## InGaSSe in P3m1, no. 156, 2D slab, 1-layer-thick film
HSE06@PBE results
remark: doubtful
ionization energy: 6.34 eV

## 2H-WSe2 in P63/mmc, no. 194, neutral Se monovacancy, 24 atoms/cell
PBE+D3(BJ) results
mean outward displacement of first-shell atoms from the defect site: -0.079 Å
displacement d_max of the most displaced host atom: 0.098 Å

## PdNiSi4(11-20) surface in R-3m, no. 166, 3.9 Å slab
DFT (PBEsol) results
E_surf: 1.23 J/m2

## Heusler TiRu2Al, Pt-on-Ru substitution, 1 of 16 replaced
DFT (PBEsol) results
remark: doubtful
density of electronic states g(E) within roughly 0.4 eV on either side of the Fermi level: 0.607 states/eV per atom

## GeSi2N4 in Cc, neutral Ge vacancy, 28-atom cell
DFT (PBEsol) results
net spin magnetization integrated over the cell: 4 μB

## SiGe in P-6m2, Al substituting for Si, under +0.8% of biaxial strain in the (0001) plane, 2.78% Al
GFN1-xTB (tight binding) results
computed gap between the highest occupied and lowest unoccupied levels: 0.000 eV

## Mn3Ge in Pm-3m, no. 221
DFT (PBEsol) results
magnetic moment per atom: 1.26 Bohr magnetons per atom
experimental value: Mn3Ge (D0_22, I4/mmm): saturation moment per atom 0.23 μB (298 K, composition Mn3.4Ge)

## IrPdSi2(100) surface in Pmn21, no. 31, 5.3 Å slab
r2SCAN meta-GGA results
density of electronic states g(E) within roughly 0.4 eV on either side of the Fermi level: 0.348 states/eV per atom

## BaSrHfZrO6 in Pmmm, no. 47
PET-MAD-S 1.6 (machine-learned potential) results
remark: doubtful: the cell and its end members may not have kept one structure
mixing energy relative to Ba2HfZrO6 and Sr2HfZrO6 in the P4/mmm structure: 1.261 meV per atom

## RbBS3 in P21/c, no. 14
r2SCAN meta-GGA results
mass per unit volume: 2.677 g/cc
nearest-neighbor distance averaged over all atoms: 2.213 Å
cell length a: 7.123 Å
lattice parameter b: 11.92 Å
c-axis lattice parameter: 5.826 Å
cell angle beta (conventional cell): 105.1 °
experimental value: a = 7.082, b = 11.863, c = 5.794 Å (X-ray diffraction, on the paper's own axes)

## Ti2Fe3Ga in P63/mmc
DFT (PBEsol) results
remark: doubtful
density of electronic states g(E) within roughly 0.4 eV on either side of the Fermi level: 0.725 states/eV per atom
spin polarization ratio near the Fermi energy: 7.24 %
max. atomic spin moment m_s: 1.627 μB

## MgZnO2 in P3m1, no. 156, Ni-on-Zn substitution, 1 of 9 replaced
RPBE results
computed max. energy gap near E_F: 0.914 eV
computed gap between the highest occupied and lowest unoccupied levels: 0.000 eV
experimental value: Mg0.5Zn0.5O (alloy): band gap 4.5 eV (film)

## TiPtSTe3 in Pm, no. 6, 2D slab, 2L
DFT-LDA results
remark: doubtful
vacuum work function: 4.70 eV

## Ni2O3(0001) surface in R-3c, no. 167, 8.8 Å slab
DFT (PBE) results
remark: doubtful: the gap is so narrow that the bands may be crossed or inverted
computed E_gap: 0.08 eV

## C14 Laves phase TiFe2 in P63/mmc
DFT (PBE) results
remark: doubtful
cell length a: 4.766 Å
c-axis lattice parameter: 7.756 Å
experimental value: a = 4.77, c = 7.75 Å (C14)

## Sc5AlN6 in P31m, no. 157
DFT-LDA results
volume: 12.3 A^3/atom

## HgTiN2 in P3m1, (11-20) surface, 5.1 Å film
DFT (PBE) results
nearest-neighbor distance averaged over all atoms: 1.897 Å
extent of the slab's atomic coordinates along the surface normal: 3.663 Å
shortest nearest-neighbor distance: 1.743 Å

## ε-InSe in P-6m2, no. 187, 2D slab, 1-layer-thick film
HSE06 hybrid DFT results
computed E_gap: 2.47 eV
experimental value: InSe (P-6m2): optical gap 1.9 eV (film, 2 layers, 300 K, photoluminescence)

## In3GaN4(010) surface in Cm, no. 8, 6.9 Å slab
DFT (PBEsol) results
ionization energy: 5.46 eV

## In2PAs in Pmm2, no. 25, neutral P monovacancy, biaxial ε_∥ = +1% in (100) ({110} in cubic indices), 32 atoms/cell
PBE+D3 results
computed max. energy gap near E_F: 0.434 eV
computed gap between the highest occupied and lowest unoccupied levels: 0.000 eV

## TlGaSeTe in R3m, sheet, 2 layers
PBE+D3(BJ) results
remark: doubtful
CBM depth below vacuum: 5.54 eV

## HfTe3, neutral Te vacancy (next to 4 Hf) in a sheet, 32-atom cell, Hf-rich
DFT (PBEsol) results
remark: doubtful
formation energy E_f: 1.46 eV

## Y2ScSb3 in Immm, no. 71
MACE-MPA-0 (machine-learned potential) results
G_Hill: 36.38 GPa
polycrystalline Young's modulus (Hill): 90.77 GPa
ω_max(Γ) of the simulation cell: 193.8 1/cm
mixing energy relative to YSb and ScSb in the Fm-3m structure: 17.81 meV per atom
Poisson's ratio (Hill): 0.248
v_L (polycrystal): 4.361 km/s

## As3SbSe3Te3 in P1, no. 1, Sn-on-As substitution (next to 3 Se and 3 Te), 1 of 9 replaced
MACE-MPA-0+D3(BJ) (machine-learned potential) results
energy of substitution: -0.86 eV

## CdTe
PBE+D3 results
volume: 34.4 A^3/atom
experimental value: volume 34.01 Å³/atom (diffraction)

## Zr3CN2 in Fmmm
DFT (PBE) results
density of electronic states g(E) within roughly 0.4 eV on either side of the Fermi level: 0.259 states/eV per atom

## BiSbSeTe2 in R3m, no. 160, 2D slab, 1-layer-thick film
PBE+D3(BJ) results
remark: doubtful
CBM depth below vacuum: 4.29 eV

## Nb3CP2 in R32, no. 155, neutral P monovacancy, 24-atom cell, μ_i = μ_i(pure element)
MACE-MPA-0 (machine-learned potential) results
formation energy E_f: 2.73 eV

## Al3P2As in Imm2, (010) surface, 11.8 Å film
WC results
computed direct band gap: 1.569 eV

## tetragonal SrZrO3
DFT (PBEsol) results
average electronic part of the relative permittivity: 4.678
directionally averaged long-wavelength refractive index: 2.163
birefringence n_∥ − n_⊥ relative to the optic axis: 0.035

## ScGaN2(11-20) surface in P3m1, no. 156, 6.8 Å slab
DFT (PBE) results
ionization energy: 4.43 eV

## sellaite (MgF2), (100) face, 4.6 Å slab
DFT (PBEsol) results
ionization energy: 9.43 eV